Calculated properties

DFT (r2SCAN) gives potassium orthogermanate [No. 2] a dNN(Ge–O) of 1.77 Å and a dNN(K–O) of 2.58 Å.
DFT (r2SCAN) gives CaGe(SO4)3 [R3c] a dNN(S–O) of 1.43 Å, a dNN(Ge–O) of 1.89 Å and a dNN(Ca–O) of 2.27 Å.
DFT (r2SCAN) gives SrPdAgSi₂ [No. 119] a compression modulus of 94 GPa.
DFT (r2SCAN) predicts that Cm₅Ru₂O₁₂ [No. 12] has a dNN(Ru–O) of 1.94 Å and a shortest Cm–O bond length of 2.34 Å.
DFT (r2SCAN) gives SrSn [No. 63] an average Bader charge of Sr of 1.33 e and an average Bader charge of Sn of -1.33 e.
r2SCAN+rVV10 predicts that Cs₃CePu₂S₆ [No. 12] has an average Bader charge of Cs of 0.78 e, an average Bader charge of Ce of 1.88 e, an average Bader charge of Pu of 1.84 e and an average Bader charge of S of -1.32 e.
hybrid DFT (HSE06) predicts that Ba₂RhO₅ [No. 62] has a calculated minimum direct energy gap of 1.64 eV.
r2SCAN+rVV10 predicts that Au₃Bi₂Sb₂ [No. 12] has a volume of 26 Å³/atom.
DFT (r2SCAN) gives ScMg₂Au [No. 99] a Vzz(Sc) of 0.59 ×10²¹ V/m², a scandium electric field gradient (EFG) asymmetry parameter of 0.00, an absolute value of the nuclear quadrupole coupling constant of scandium of 3.16 MHz and a Sc NQR frequency ν_NQR (highest line) of 0.677 MHz.
r2SCAN+U predicts that Ba₃Mn₂TiO₉ [No. 194] has a largest local spin moment inside an integration sphere of 2.58 Bohr magnetons and an energy difference E_non-AM − EAM between the most stable non-altermagnetic and altermagnetic orders of -11 meV per magnetic atom.
DFT (r2SCAN) predicts that YMgNi [No. 189] has a ρ × λ (worst axis) of 23.7 ×10⁻¹⁶ Ω m².
In the lab, WP (Pnma) shows a volume of 14.39 Å³/atom (diffraction). DFT (r2SCAN) gives tungsten phosphide [No. 187] a volume of 14 Å³/atom.
DFT (r2SCAN) predicts that Zr₂FeRu₅B₂ [No. 127] has a Vzz(B) of 0.13 ×10²¹ V/m², a boron electric field gradient (EFG) asymmetry parameter of 0.01, an absolute value of the nuclear quadrupole coupling constant of boron of 0.128 MHz and a B NQR frequency ν_NQR (highest line) of 0.064 MHz.
DFT (r2SCAN) predicts that Ti₂AgC [No. 194] has a CIE 1976 lightness of 72, a colour parameter a* of 2, a CIE 1976 b* coordinate of 3 and a metric chroma C*ab of 3.
DFT (r2SCAN) gives La₂₁Mn₈Sn₇C₁₂ [No. 225] an unscreened free-electron (Drude) plasma energy of 1.25 eV, a ħω of the lowest plasmon of 12.54 eV, an αs (opaque sample) of 54 %, a light transmittance τv of a 10 nm layer of 34 % and a mean interband ε″ (800–2500 nm) of 21.
DFT (r2SCAN) gives Cu₂FeSiSe₄ [No. 121] an ab-plane effective electron mass of 5.3 m₀ and an effective electron mass in the c direction of 2.8 m₀.